First-principles data

## SrCuSb(11-20) surface in P63/mmc, hexagonal, 4.5 Å slab
GGA-PBEsol results
ionization potential: 3.89 eV

## SnGe2Te3(010) surface in Cm, monoclinic, 4.2 Å slab
HSE03 results
computed band gap: 0.77 eV

## MgAl2O4 spinel in Fd-3m
rigid-ion Morse (force field) results
volume: 9.4 Å³/atom
observed: volume 9.87 Å³/atom (diffraction)

## thortveitite-type In2Si2O7
r²SCAN results
remark: doubtful: it includes the strain energy of another functional's geometry
formation energy: -2.54 eV/atom